Calculations on MnFeNi6 (#225) (-0.75% (001) biaxial strain) with DFT (PBEsol) yield a theoretical density of 9.022 g/cm3, an average nearest-neighbor distance ⟨dNN⟩ of 2.457 Å, a shortest Mn–X distance (X in the first shell) of 2.457 Å, a longest Mn bond length in the first coordination shell of 2.476 Å and a strain perpendicular to the (001) plane of 0.828 %.
Calculations on CaLuScTe2Se2 (#10) with optB88-vdW yield a me* of 0.38 m_0.
Calculations on Zr3Fe4Sb2 (#189) (+3% [11-20] uniaxial strain) with DFT (PBE) (remark: doubtful: the average over energy may be far from the value at the Fermi level itself, and can even change the other way) yield a density of electronic states g(E) within roughly 0.2 eV on either side of the Fermi level of 0.805 states/eV per atom.
Calculations on ZnAl2P2I2 (P1) with DFT (PBE) yield a hole effective mass (harmonic mean over directions) of 0.711 m_0 and a configurational energy relative to the ordered C2 structure containing 50% unlike pairs of 7.728 meV/atom.
Calculations on SnGe6SeTe6 (#8) (+3% [100] uniaxial strain) with HSE06@PBE yield a calculated bandgap energy of 0.62 eV.
As measured, unstrained LaNi2P2 (I4/mmm) has a volume of 15.47 Å³/atom (diffraction). With SCAN, we obtain for LaNi2P2 (#139) (+1% [110] uniaxial strain) (remark: doubtful: it relaxed to a cell whose proportions differ from the given one's by over 8%) a volume per atom of 15.8 A^3/atom.
Calculations on ZrTaSi2 (#166) with PET-MAD-S 1.6 (machine-learned potential) yield a Voigt–Reuss–Hill shear modulus of 54.79 GPa, a Hill-averaged Young's modulus of 145.3 GPa, a C11 of 213.3 GPa, a C12 of 78.90 GPa, a C13 of 122.3 GPa and a C33 of 177.6 GPa.
Calculations on ThCu2Si2 (#139) with DFT (PBEsol) yield a lowest zone-centre optic mode frequency (negative when imaginary) of 69.52 cm⁻¹.
Calculations on Al3B5N8 (#25) (under an applied pressure of 0.5 GPa) with rev-vdW-DF2 (remark: doubtful) yield a me* of 0.79 m_0.
With PET-OMat-S (machine-learned potential), we obtain for a 2D slab of PbSnNF (isotropic in-plane strain of -1.2%) (remark: doubtful: it relaxed to a cell whose proportions differ from the given one's by over 8%) a strain energy of 1.734 meV/atom and a mean in-plane 2D stress (positive = tensile) of -0.647 N/m.
When unstrained SiO2 (P3221) is measured, the volume is 12.57 Å³/atom (diffraction). With DFT (PBE), we obtain for α-quartz SiO2 (P3221) (-2% biaxial strain in the (0001) plane) a volume per atom of 12.9 A^3/atom.
With DFT (PBE), we obtain for Co2CS (#31) (-0.5% (010) biaxial strain) (remark: doubtful) a unit-cell edge length c of 5.190 Å.